First-principles data

Crystal  Space group  Case  Method  Remark  Result  lab value
SnSe$_2$  Fd$\bar{3}$m  -  DFT-PBEsol  -  V/N 26 Å³/atom  SnSe2 (P-3m1): volume 25.73 Å³/atom (diffraction)
Al2B3N5  R3m  -1.5% biaxial strain in the (0001) plane  DD-RSH-CAM  -  computed energy band gap 4.7 eV  -
Hf$_2$ZrN$_2$  R$\bar{3}$m  -  DFT (r2SCAN)  -  density of states within about 0.2 eV of the Fermi energy 0.287 states/eV per atom; direction-averaged Drude plasma frequency 3.491 eV; basal-plane Drude plasma energy ħω_p 3.059 eV; c-axis Drude plasma frequency 4.226 eV; ⟨ρλ⟩ (orientational average) 20.87 10⁻¹⁶ Ω m²; bulk resistivity × MFP, basal plane 24.79 10⁻¹⁶ Ω m²  -
PbMnF6  R-3m  -  N12  -  maximum local spin moment 2.619 Bohr magnetons  -
Ni8Sn  I4/mmm  +3% biaxial strain in the (001) plane  DFT-PBEsol  -  lowest Γ-point phonon frequency excluding acoustic modes (imaginary reported as negative) 121.3 cm^-1  -
Ga$_5$N$_2$As$_3$  R3m  -  DFT (r2SCAN)  -  V/N 18 Å³/atom  -
RuSi2  P4/mmm  -  DFT (r2SCAN)  -  density ρ 6.104 g/cm^3; avg. NN distance r$_{NN}$ 2.375 angstrom; cell length a 2.860 angstrom; unit cell dimension c 5.229 angstrom; average nearest-neighbor distance at the 8-coordinate Ru site 2.492 angstrom  -
ZnN$_2$F$_2$  C2/m  at a pressure of 1 GPa  PBEsol+D3  without LO-TO splitting  ω$_{max}$(Γ) 2302 cm^-1  -